Calculated properties

We ran LDA on monoclinic Sn2Ge3Se2TeS2 [Cm] and found that its mean atomic volume is 23.4 Å³/atom. When unstrained WSe2 (P63/mmc) is measured, the thermal conductivity is 40 W/(m K) (in the basal plane, 295 K, time-domain thermoreflectance) and the thermal conductivity is 2 W/(m K) (along c, bulk). When 2H-tungsten diselenide ([11-20] axis strained uniaxially by -3%) is calculated with r²SCAN+D3(BJ), the lowest Γ-point phonon frequency excluding acoustic modes (imaginary reported as negative) is 22.31 cm^-1, the average lattice thermal conductivity at room temperature is 41.46 W/m·K, the lattice contribution to the thermal conductivity normal to the c axis at room temperature is 60.92 W/m·K, the lattice thermal conductivity in the c direction at room temperature is 2.546 W/m·K and the orientation-averaged phonon thermal conductivity at room temperature for isotopically pure material is 45.06 W/m·K. When tetragonal TaPdRhAl [I4/mmm] is calculated with HSE06, the bulk elastic modulus is 221 GPa. When trigonal ordered Mg0.5Cd0.5S [P3m1] is calculated with PBEsol on HSE06 bands + SOC, the orientation-averaged electron mobility at room temperature is 261.3 cm²/(V s), the electron mobility perpendicular to the c axis at room temperature is 272.3 cm²/(V s), the c-axis component of the electron mobility tensor at room temperature is 239.3 cm²/(V s), the electron mobility μe in the loading direction at room temperature is 272.3 cm²/(V s), the average μe perpendicular to the stress direction at room temperature is 255.8 cm²/(V s) and the orientation-averaged mobility of holes at room temperature is 17.13 cm²/(V s). When tetragonal Zr2AgAl [P4/mmm] is calculated with r2SCAN, the mean atomic volume is 19.4 Å³/atom. When Ir5Al3 [Cmmm] is calculated with WC, the mean density of states in a window of roughly ±0.2 eV centred on EF is 0.756 states/eV per atom. When RbBe2F5 (P1) is measured, the volume is 14.31 Å³/atom (diffraction). When monoclinic RbBe2F5 [C2] is calculated with PBEsol, the mean atomic volume is 14.4 Å³/atom. We ran r2SCAN on tetragonal TiZn2Ge [P4/mmm] (keeping the HfZn2Ge lattice) and found that its phonon-limited basal-plane resistivity at room temperature is 13.85 micro-ohm cm, its phonon resistivity ρph parallel to c at room temperature is 17.11 micro-ohm cm, its electron-phonon coupling parameter is 0.285 and its electronic MFP λe (T = 300 K) is 10.07 nm. When tetragonal FrRb2TaO4 [I-42m] is calculated with PBEsol (remark: doubtful), the harmonic mean of the directional hole effective masses is 5.844 m_0. When orthorhombic InTiZnGa [Pmmm] is calculated with PET-MAD-S 1.6 (machine-learned potential), the bulk elastic modulus is 87 GPa. When MoP2 [C2/m] (-3% biaxial strain in the (001) plane) is calculated with WC (remark: doubtful: the average over energy may be far from the value at the Fermi level itself, and can even change the other way), the mean density of states in a window of roughly ±0.2 eV centred on EF is 0.205 states/eV per atom. As measured, HgS (F-43m) has a highest zone-centre phonon of 177 cm⁻¹ (film, optical spectra). When β-mercuric sulfide is calculated with LDA+SOC (remark: without LO-TO splitting), the highest Γ-point phonon frequency is 182 cm^-1. When TlGaTe2 (I4/mcm) is measured, the band gap is 1.2 eV (indirect). When trigonal thallium gallium telluride [P3m1] is calculated with LDA, the calculated energy gap is 0.00 eV. We ran HSE06 on rhombohedral CaScS2 [R-3m] and found that its mean density of states in a window of roughly ±0.2 eV centred on EF is 0.345 states/eV per atom and its ⟨vF⟩ is 6.020 10⁵ m/s. When tetragonal ordered Sr0.5Ca0.5O [I41/amd] ([110] axis strained uniaxially by +3%) is calculated with r2SCAN, the mean strain normal to the load axis is -0.677 %. When Sc3Ir3Co3Al2In [Imm2] is calculated with HSE06, the mean density of states in a window of roughly ±0.4 eV centred on EF is 0.173 states/eV per atom and the mixing enthalpy with respect to F-43m ScIrCoAl and F-43m ScIrCoIn is 5.854 meV per atom.